Q: What does r2SCANh give for 2H-molybdenum diselenide?
A: The calculated least direct gap is 1.92 eV.
Measurements on it find a smallest direct gap of 1.54 eV (spectroscopic ellipsometry).

Q: What does BLYP give for rhombohedral InNaSe2 in R-3m?
A: The calculated least direct gap is 0.85 eV.

Q: What does HSEsol give for BeSO4 in I-4?
A: The calculated least direct gap is 9.31 eV.

Task: estimate the rVV10 result for rock-salt BaTe in Fm-3m.
Answer: calculated least direct gap 1.86 eV

Task: estimate the B3LYP result for tetragonal Cs2PdSe8 in I41/acd (at the r2SCAN+rVV10 geometry).
Answer: calculated least direct gap 2.42 eV

Q: What does PBE0 give for EuTiO3 in Pm-3m?
A: The calculated least direct gap is 1.32 eV.

Q: What does r2SCAN+rVV10, corrected for spin-orbit coupling give for monoclinic potassium tungstate in C2/m?
A: The calculated least direct gap is 5.43 eV.

Q: What does HSE give for ferruccite (NaBF4) in Cmcm?
A: The calculated least direct gap is 10.48 eV.